Simulation summary

PBEsol predicts that Heusler TiCu2In (Fm-3m) has a V/N of 14.7 A^3/atom. Experimentally, it has a volume of 15.05 Å³/atom (diffraction).